According to SevenNet-0 (machine-learned potential), trigonal WSiC2 [P3m1, No. 156] (-2% biaxial strain in the (0001) plane) has an energy relative to the unstrained structure of 8.491 meV atom⁻¹ and an avg. in-plane stress (+ = tension) of -6.251 GPa.
At the DFT-r2SCAN level, rhombohedral ZnP3 [R-3m, No. 166] shows a density of states N(E) averaged over approximately EF ± 0.2 eV of 0.490 states/eV per atom.
At the DFT-PBEsol level, trigonal Cd3Se2Te [P3m1, No. 156] (+3% biaxial strain in the (0001) plane, other dimensions held) (remark: without LO-TO splitting) shows a top zone-centre optical mode of 175 1/cm.
At the DFT-PBEsol level, hexagonal Na3Sb [P63/mmc] (at 6 GPa) shows a theoretical lowest direct bandgap of 0.953 eV. Experiment gives Na3Sb (hexagonal, P63/mmc) a band gap of 1.1 eV (n-type photocathode).
According to DFT-r2SCAN, Hf3CrN4 [Pm-3m] has a single-crystal elastic constant C44 of 152.4 GPa, a highest spin magnetic moment among all atomic sites of 3.361 μ_B, a VRH Poisson's ratio of 0.229, a polycrystalline P-wave velocity of 6.504 km/s, a polycrystalline shear wave velocity of 3.857 km/s and a θD from elastic constants of 569.8 K.
According to DFT-PBEsol, Sc3AlN4 [Pmmm] has a ρ of 4.302 g/cm3, an average nearest-neighbor distance ⟨dNN⟩ of 2.156 Å, a lattice parameter a of 3.089 Å, a b of 4.417 Å, a c lattice constant of 6.165 Å and a mean Al-site bond distance (CN = 6) of 2.148 Å.
According to DFT-PBE, orthorhombic Ho4Pt5Ni2Si2 [Pbam, No. 55] has a heat of formation of -0.97 eV atom⁻¹.
At the DFT-r2SCAN level, trigonal mercuric telluride [P3221, No. 154] (+1% biaxial strain in the (0001) plane) shows an effective mass of electrons of 0.46 m0. Experimentally, unstrained HgTe (phase not stated) has an electron mass of 0.03 m_e (weighted average over directions).
At the revPBE level, cubic Ni2AuPb [Fm-3m, No. 225] shows a volume per atom of 15.8 Å³ per atom.
At the DFT-PBEsol level, rhombohedral MoCo3GeSi3 [R3, No. 146] shows a lattice parameter a of 6.396 Å, a c lattice constant of 8.135 Å, a ρ of 7.425 g/cm3 and an average nearest-neighbor distance ⟨dNN⟩ of 2.322 Å.
At the PBE+D3(BJ) level, orthorhombic ZrTiN2I2 [Pmm2, No. 25] (-2.4% uniaxial strain along [100]) shows a lattice parameter a of 3.538 Å, a b of 4.036 Å, a c lattice constant of 9.176 Å, a ρ of 5.334 g/cm3, an average nearest-neighbor distance ⟨dNN⟩ of 2.326 Å and a min. I–1NN distance of 2.808 Å.
At the DFT-PBE level, orthorhombic KNaGeAs2 [Ima2, No. 46] (-1.5% biaxial strain in the (001) plane, other dimensions held) shows an average nearest-neighbor distance ⟨dNN⟩ of 2.771 Å, a min. As–1NN distance of 2.475 Å and a d_max from As to its first coordination shell of 2.480 Å.
At the DFT-PBE level, Ca3Co3In [Pm] shows a highest spin magnetic moment among all atomic sites of 1.170 μ_B.
According to DFT-PBE, hexagonal GdCuPb [P63/mmc, No. 194] has a magnetic moment of 2.36 μB per atom.
According to DFT (LDA), cubic La3Pb [Pm-3m, No. 221] has a volume per atom of 30.0 Å³ per atom.
At the DFT-PBE level, tetragonal La2TiVO6 [P4/mmm, No. 123] shows a volume per atom of 12.2 Å³ per atom.
At the AM05 level, monoclinic TiPt2PdSi4 [Pm, No. 6] shows a density of states N(E) averaged over approximately EF ± 0.2 eV of 0.569 states/eV per atom.
According to DFT-PBE, orthorhombic Ca2Hf2SiCl5 [Immm, No. 71] (remark: doubtful) has a density of states N(E) averaged over approximately EF ± 0.2 eV of 0.221 states/eV per atom.
At the GFN1-xTB (tight binding) level, rock-salt lead(II) selenide [Fm-3m, No. 225] (+1% uniaxial strain along [110]) shows a volume per atom of 26.1 Å³ per atom. In experiments on unstrained PbSe (Fm-3m), the volume is 28.45 Å³/atom (120 K, diffraction).
According to SCAN, hexagonal Ta4VN5 [P-6m2, No. 187] (+1.6% biaxial strain in the (0001) plane) has a theoretical electronic band gap of 0.00 eV.
At the DFT (LDA) level, rhombohedral GaBNSb [R3m, No. 160] shows a density of states N(E) averaged over approximately EF ± 0.2 eV of 0.113 states/eV per atom.
According to DFT-PBE, monoclinic Ni3Al4 [C2/m, No. 12] (-1% uniaxial strain along [001]) has a lattice parameter a of 11.50 Å, a b of 3.893 Å, a c lattice constant of 4.752 Å, a ρ of 4.654 g/cm3, an average nearest-neighbor distance ⟨dNN⟩ of 2.413 Å and a min. Ni–1NN distance of 2.406 Å.
According to SCAN, a free-standing 2D crystal of potassium iodide has a theoretical electronic band gap of 4.77 eV.
At the r2SCAN+rVV10 level, tetragonal BaPbHf2O6 [P4/mmm, No. 123] shows an effective mass of electrons of 0.81 m0.
At the DFT-PBEsol level, Co3Si2 [P-6m2] shows a ρ of 6.734 g/cm3, an average nearest-neighbor distance ⟨dNN⟩ of 2.251 Å, a lattice parameter a of 3.752 Å, a c lattice constant of 4.713 Å and a mean Co-site bond distance (CN = 11) of 2.425 Å.
According to PBE+D3, trigonal sulphur [P3121, No. 152] (+0.75% biaxial strain in the (0001) plane) has a theoretical lowest direct bandgap of 2.293 eV.
According to DFT-PBEsol, tetragonal LaCuCoGe2 [I-4m2, No. 119] has a density of states N(E) averaged over approximately EF ± 0.2 eV of 0.737 states/eV per atom, a spin polarisation of the electronic states near the Fermi level of -36.99 % and a highest spin magnetic moment among all atomic sites of 0.815 μ_B.
At the RPBE level, K2NiF4-type Sr2ZrO4 (+1.6% biaxial strain in the (001) plane) shows a volume per atom of 16.6 Å³ per atom.
According to AM05, HfAuGe [P-62m] (at 2 GPa) has a density of states N(E) averaged over approximately EF ± 0.2 eV of 0.595 states/eV per atom.
According to DFT-PBEsol, hexagonal CaHgOS [P63mc, No. 186] (-0.8% biaxial strain in the (0001) plane) has a volume per atom of 19.2 Å³ per atom.
At the DFT-PBEsol level, InAlSb2 [P-4m2] (remark: without LO-TO splitting) shows a top zone-centre optical mode of 308 1/cm.
At the DFT-PBE level, rhombohedral MoCo [R-3m, No. 166] (remark: not the ground state) shows a ρ of 9.647 g/cm3, an average nearest-neighbor distance ⟨dNN⟩ of 2.647 Å, a lattice parameter a of 2.676 Å, a c lattice constant of 12.90 Å and a mean Co-site bond distance (CN = 12) of 2.662 Å.